Simulation summary

compound & symmetry & theory & result & experiment \\
\hline
Si$_3$PS & C2/m & HSE06 hybrid DFT & calculated energy band gap 1.34 eV & - \\
SnMg$_4$O$_5$ & R-3m & r2SCAN+rVV10 & E$_f$ -2.42 eV/atom & - \\
1T-PtSe2 & P-3m1 & r2SCAN+rVV10 & mean atomic volume 21.2 A^3/atom & volume = 20.18 Å³/atom (diffraction) \\
MnNa$_4$O$_4$ & P-42$_1$c & r2SCAN+U & largest atomic magnetic moment 2.43 μ_B; μ$_{0M}$ 0.00 T; E(lowest non-FM order) − E(FM) -2 meV per magnetic atom & - \\
CaLa2ZrSe6 & P21/c & r2SCAN+rVV10 & calculated smallest valence-to-conduction band separation at the same k-point 1.63 eV & - \\
TaW2Mn4B4 & I4/mmm & DFT (PBEsol) & crystal density 12.06 g/cm3; energy relative to competing phases 146 meV atom⁻¹; density of states at the Fermi level 0.85 per eV per atom & - \\
ordered Ta$_{0.25}$Nb$_{0.75}$Mn$_2$Sn & Pm-3m & DFT (PBEsol) & mean atomic volume 14.2 A^3/atom & - \\
ThNI (thorium nitride iodide) & R-3m & vdW-DF-cx & mean atomic volume 25.8 A^3/atom & - \\